[r2SCAN+rVV10] RbYTe₄ (P4/nbm, No. 125): calculated band gap = 0.3 eV
[HSE06] BiRhTe (P213): calculated least direct gap = 0.64 eV
[r2SCAN] pyrite IrO₂: largest atomic moment = 0.28 μB, magnetisation = 0.25 T, size of the spin polarisation at Fermi level = 22 %, lead of parallel spins over the best other order = 12 meV per magnetic atom
[r2SCAN+U] Sr₂FeNbO₆ (P4/mbm, No. 127): calculated band gap = 0.8 eV [experiment: Sr2FeNbO6 (cubic double perovskite, Fm-3m): band gap 2.06 eV]
[HSE06] Tl₃TaO₄ (Pmn2₁, No. 31): formation energy = -1.6 eV/atom
[rev-vdW-DF2] TlSbO₃ (R3̄, No. 148): volume = 18 Å³/atom [experiment: TlSbO3 (P6322): volume 17.40 Å³/atom (diffraction)]
[r2SCAN+U] Hg₂VF₆ (Imma, No. 74): largest atomic moment = 0.78 μB, magnetisation = 0.00 T, lead of parallel spins over the best other order = -1 meV per magnetic atom
[r2SCAN] Cs₂Cu₄ClF₁₁ (P2/c, No. 13): largest altermagnetic splitting = 0.10 eV, mean altermagnetic splitting = 0.018 eV, lead of the best altermagnetic order over the best other = 7.1 meV per magnetic atom
[r2SCAN] Mn₃NiZnIn (P3m1, No. 156): calculated band gap = 0.0 eV
[r2SCAN] NaBiO₃ (Pnna, No. 52): density = 6.66 g/cm³, energy above competing phases = 12 meV/atom, cohesive energy = 3.64 eV/atom [experiment: NaBiO3 (R-3): density 6.5 g/cm³ (given as relative density)]
[HSE06] CuTa(BO3)2 (P-1): calculated least direct gap = 3.47 eV, density = 5.26 g/cm³, energy above competing phases = 104 meV/atom
[r2SCAN] CsCuF₄ (I4/mcm, No. 140): density = 3.84 g/cm³, energy above competing phases = 62 meV/atom, cohesive energy = 3.49 eV/atom
[r2SCAN+rVV10] Tl₂PdSnS₄ (I4/mcm, No. 140): formation energy = -0.5 eV/atom
[PBE] RuIr₂Zn (Cmcm, No. 63): volume = 14 Å³/atom
[r2SCAN] Eu2GaGe3 (P-3m1): volume = 23 Å³/atom
[r2SCAN+rVV10] CsYCdTe₃ (Cmcm, No. 63): volume = 37 Å³/atom
[PBE] Ta₂WB₄ (Immm, No. 71): magnetic moment = 0.0 μB/atom
[r2SCAN+D4] SeIBr (Pna2₁, No. 33): formation energy = 0.0 eV/atom
[PBE] Rb₂CuTaS₄ (Fddd, No. 70): magnetic moment = 0.0 μB/atom
[HSE06] ZrSnF₆ (Fm3̄m, No. 225): calculated band gap = 5.5 eV
[r2SCAN] ScPdBe (Pnma, No. 62): calculated band gap = 0.0 eV
[PBEsol] K2As4O7 (C2): calculated least direct gap = 3.40 eV
[r2SCAN] MnCoRhGe (F4̄3m, No. 216): largest atomic moment = 3.53 μB, magnetisation = 1.15 T, size of the spin polarisation at Fermi level = 73 % [experiment: saturation moment per atom 1.225 μB (LiMgPdSn-type (Y-type) cubic Heusler, 5 K, vibrating sample magnetometry up to 50 kOe)]
[r2SCAN] Re₂Be₃B (P6₃/mmc, No. 194): magnetic moment = 0.0 μB/atom
[r2SCAN] SrGaGe (P-6m2): shear modulus = 33.3 GPa, Young's modulus = 82 GPa
[PBE] MgWO₄ (C2, No. 5): calculated band gap = 5.1 eV [experiment: MgWO4 (wolframite, P2/c): band gap 4.06 eV (direct, optical absorption)]
[r2SCAN] Li₂BeH₄ (R3̄, No. 148): formation energy = -0.3 eV/atom
[r2SCAN] NaBSe₂ (C2/m, No. 12): volume = 27 Å³/atom
[HSE06] CsKFe₄O₇ (P312, No. 149): magnetic moment = 0.0 μB/atom
[HSE06] CsCd₄As₃ (R3̄m, No. 166): formation energy = -0.3 eV/atom
[r2SCAN] MnCo₂Rh₃ (P4/mmm, No. 123): volume = 13 Å³/atom
[a study of an altermagnet's splitting in HSE06 (with r2SCAN's k-mesh correction)] CuMnF₆ (P2/c, No. 13) (remark: from a coarse k-mesh): mean altermagnetic splitting in HSE06 = 0.007 eV